Computed values

Calculations on Mg3Cd2ZnSe6 (P3m1, trigonal) with PET-OMat-S+D3(BJ) (machine-learned potential) yield a volume of 26.3 Å³/atom.
With HSE06+D3(BJ), we obtain for CH2N4 (P1) (at 4 GPa) a volume of 8.8 Å³/atom.
Calculations on LiCaP (P-62m, hexagonal) with PET-MAD-S 1.6+D3(BJ) (machine-learned potential) yield a volume of 19.0 Å³/atom.
Calculations on Pb3HgSTe3 (Pm, monoclinic) with r2SCAN-L yield a volume of 38.2 Å³/atom.
Calculations on 2H-molybdenum ditelluride with r2SCAN+rVV10+SOC yield a volume of 25.7 Å³/atom. When it is measured, the volume is 24.96 Å³/atom (diffraction).
Calculations on Cd5Cu (P4/mmm, tetragonal) with TM yield a volume of 18.9 Å³/atom.
Calculations on zinc-blende beryllium sulfide (P = 4.5 GPa) with DFT-LDA yield a volume of 13.3 Å³/atom.
With r2SCAN meta-GGA, we obtain for InGa5Bi6 (P3m1, trigonal) (P = 2 GPa) a volume of 31.7 Å³/atom.
With DFT-LDA, we obtain for SrZn2PbTeSe3 (Pm, monoclinic) a volume of 27.1 Å³/atom.
With MACE-MPA-0 (machine-learned potential), we obtain for Sc2InAlN4 (Pm, monoclinic) (-2% strain applied along the [010] axis) a volume of 13.5 Å³/atom.
Calculations on Na2Li2BaP2 (R-3m, rhombohedral) with HSE06 hybrid DFT yield a volume of 22.2 Å³/atom.
Calculations on CdZn3Se3Te (Cm) with r2SCAN meta-GGA yield a volume of 25.6 Å³/atom.
With optB86b-vdW, we obtain for Mn3Ni (Pm-3m) (remark: doubtful) a volume of 10.4 Å³/atom.
Calculations on bismoclite (bismuth oxychloride) with rev-vdW-DF2 yield a volume of 18.8 Å³/atom. In experiments on it, the volume is 18.49 Å³/atom (293 K, diffraction).
With PET-MAD-S 1.6+D3(BJ) (machine-learned potential), we obtain for 1T-hafnium diselenide (P = 2 GPa) a volume of 23.8 Å³/atom.
Calculations on ZrAgGa2 (P4/mmm) (at 4.5 GPa) with HSE06 hybrid DFT yield a volume of 17.0 Å³/atom.